Computed values

We ran r2SCAN+U on triclinic manganese gold fluoride MnAuF₅ (#2) and found that its average volume per atom is 14.7 A^3/atom.
When hexagonal lithium fluoride LiF₃ (#180) (without spin polarization) is calculated with PBE, the average volume per atom is 15.6 A^3/atom.
We ran r2SCAN on cubic palladium arsenide PdAs (#225) and found that its average volume per atom is 17.5 A^3/atom.
We ran r2SCAN on calcite-type strontium carbonate and found that its average volume per atom is 14.4 A^3/atom. Measurements on SrCO3 (Pnma) find a volume of 12.76 Å³/atom (diffraction).
When orthorhombic FeNNa₂O (#24) is calculated with r2SCAN, the average volume per atom is 12.6 A^3/atom.
When triclinic C₂HO₂NS₂ (#2) is calculated with r2SCAN+D4, the average volume per atom is 13.7 A^3/atom.
We ran r2SCAN+rVV10 on cubic cesium tantalum iodide Cs₂TaI₇ (#225) and found that its average volume per atom is 51.1 A^3/atom.
We ran r2SCAN+U on monoclinic Cd₂O₇PV (#11) and found that its average volume per atom is 13.2 A^3/atom.
When rhombohedral Br₂La₂S (#166) is calculated with r2SCAN+rVV10, the average volume per atom is 30.2 A^3/atom.
We ran r2SCAN on rhombohedral radium iron molybdenum oxide Ra₂FeMoO₆ (#166) and found that its average volume per atom is 14.3 A^3/atom.
We ran r2SCAN on RbBiS2 (P63/mmc) and found that its average volume per atom is 29.1 A^3/atom.
We ran PBE on orthorhombic rhenium oxide Re₃O₈ (#65) and found that its average volume per atom is 13.1 A^3/atom.
We ran PBE on tetragonal thallium cadmium chloride Tl₃CdCl₅ (#140) and found that its average volume per atom is 31.5 A^3/atom.
When Sr3MnTiO7 (I4mm) is calculated with r2SCAN+U, the average volume per atom is 12.5 A^3/atom.
When orthorhombic potassium lithium thallium oxide K₄LiTlO₄ (#23) is calculated with r2SCAN, the average volume per atom is 17.9 A^3/atom.
When trigonal Al₂AsO₆Tl (#149) is calculated with r2SCAN+rVV10, the average volume per atom is 13.7 A^3/atom.
We ran optB86b-vdW on Hg2Se (C2/c) and found that its average volume per atom is 27.1 A^3/atom.
When orthorhombic yttrium chromium boride YCrB₄ (#65) is calculated with PBE, the average volume per atom is 9.8 A^3/atom. In experiments on YCrB4 (Pbam), the volume is 9.87 Å³/atom (diffraction).
When monoclinic potassium silver selenide K₂Ag₄Se₃ (#12) is calculated with r2SCAN, the average volume per atom is 25.1 A^3/atom. Experimentally, it has a volume of 24.69 Å³/atom (diffraction).
When orthorhombic cesium silver fluoride CsAg₂F₅ (#65) is calculated with r2SCAN, the average volume per atom is 17.0 A^3/atom.
We ran PBE on Cs3CrSe3 (P63/mcm) and found that its average volume per atom is 41.1 A^3/atom.
When monoclinic sodium magnesium nickel oxide Na₃MgNi₄O₈ (#10) is calculated with r2SCAN, the average volume per atom is 9.6 A^3/atom.
We ran r2SCAN+U on brownmillerite-type Co₂La₂O₅ and found that its average volume per atom is 13.8 A^3/atom.
When cubic osmium tungsten germanide Os₂WGe (#225) is calculated with r2SCAN, the average volume per atom is 14.7 A^3/atom.